Experiment gives unstrained ZnS (F-43m) a transverse speed of sound of 2.776 km/s (295 K, Voigt-Reuss-Hill average of measured elastic constants). Experiment gives unstrained ZnS (zincblende, F-43m) a Debye temperature of 315 K. At the DFT-PBEsol level, zincblende zinc sulfide in #216 ([111] axis strained uniaxially by -1.5%) shows a polycrystalline shear wave velocity of 2.847 km/s and a θ_D from the mean sound velocity of 355.4 K.